Crystal, Space group, System, Method, Result, expt.
Cu2CdSiS4, Pmn21, "Ti substituting for Cd, 1 in 4", HSE, lattice constant a 7.649 Å; unit-cell parameter b 6.497 Å; c-axis lattice parameter 6.249 Å; mean distance between the dopant and its 4 nearest neighbours 2.506 Å; relative change in volume per atom -0.418 %, -
Ga4Ag8Sr, No. 2, "In dopant on an Ag site (10-fold site), 1 in 16", r²SCAN, lattice constant a 5.336 Å; unit-cell parameter b 7.210 Å; c-axis lattice parameter 7.210 Å; mean distance between the dopant and its 10 nearest neighbours 2.922 Å; relative change in volume per atom 1.471 %, -
CaSr2P2O8, No. 166, "Ge dopant on a P site, 1 in 8", r²SCAN, lattice constant a 5.391 Å; c-axis lattice parameter 19.54 Å; mean distance between the dopant and its 4 nearest neighbours 1.738 Å; relative change in volume per atom 1.734 %, -
Zr5Sb3As, No. 193, "P dopant on a Sb site, 1 in 12", r²SCAN, lattice constant a 8.594 Å; c-axis lattice parameter 5.916 Å; mean distance between the dopant and its 13 nearest neighbours 3.139 Å; relative change in volume per atom -1.305 %, -
Pb8S5Se3, P2/m, -, r²SCAN, lattice constant a 7.407 Å; unit-cell parameter b 8.556 Å; c-axis lattice parameter 7.410 Å, -
Ta2Cr2C3, No. 2, "W dopant on a Ta site, 1 in 10", r²SCAN, lattice constant a 3.015 Å; unit-cell parameter b 5.132 Å; c-axis lattice parameter 5.374 Å; mean distance between the dopant and its 5 nearest neighbours 2.169 Å; relative change in volume per atom -0.466 %, -
CuAuBa, No. 187, -, r²SCAN, lattice constant a 4.535 Å; c-axis lattice parameter 4.469 Å, -
Zr3C2O, No. 12, -, r²SCAN, lattice constant a 5.723 Å; unit-cell parameter b 9.910 Å; c-axis lattice parameter 5.738 Å, -
CuNiSr2, No. 160, -, r²SCAN, lattice constant a 4.190 Å; c-axis lattice parameter 23.63 Å; mass per unit volume 4.125 g/cm^3; mean nearest-neighbor separation 2.773 Å; minimum atomic pair distance r_min 2.419 Å, -
V4CaO10, No. 6, "Cr dopant on a vanadium site (site 2 of 4), 1 in 8", r²SCAN, lattice constant a 4.771 Å; unit-cell parameter b 3.583 Å; c-axis lattice parameter 11.27 Å; average distance from the dopant site to its nearest neighbor 1.550 Å; relative change in volume per atom 0.201 %, -
Zn2Mg2SrGe2, No. 166, -, GGA-PBEsol, lattice constant a 4.437 Å; c-axis lattice parameter 24.85 Å, -
GaPt5Mg, No. 123, "Al dopant on a Ga site, 1 in 4", r²SCAN, lattice constant a 3.919 Å; c-axis lattice parameter 7.234 Å; mean distance between the dopant and its 8 nearest neighbours 2.525 Å; relative change in volume per atom -0.186 %, -
NiAs-type aluminum phosphide, -, -, r²SCAN, lattice constant a 3.594 Å; c-axis lattice parameter 5.697 Å; mass per unit volume 3.021 g/cm^3; mean nearest-neighbor separation 2.517 Å; minimum atomic pair distance r_min 2.517 Å, "AlP (zincblende, F-43m): density 2.38 g/cm³"
diiron boride, No. 140, "Ga dopant on a B site, 25% Ga", GGA-PBEsol, lattice constant a 5.165 Å; c-axis lattice parameter 4.307 Å; mean distance between the dopant and its 10 nearest neighbours 2.294 Å; relative change in volume per atom 11.25 %, -
copper(II) bromide, No. 12, -, rev-vdW-DF2, lattice constant a 7.191 Å; unit-cell parameter b 3.484 Å; c-axis lattice parameter 6.768 Å; mass per unit volume 5.010 g/cm^3; mean nearest-neighbor separation 2.422 Å; lattice angle β of the conventional cell 119.2 °, "a = 7.21, b = 3.47, c = 7.05 Å (on the paper's own axes), density 4.8 g/cm³"
gray arsenic, No. 166, "substitutional Pb dopant, under +2.4% of biaxial strain in the (0001) plane, 6.25% Pb", rev-vdW-DF2, lattice constant a 3.907 Å; c-axis lattice parameter 10.60 Å; mean distance between the dopant and its 3 nearest neighbours 2.811 Å; relative change in volume per atom 4.346 %, -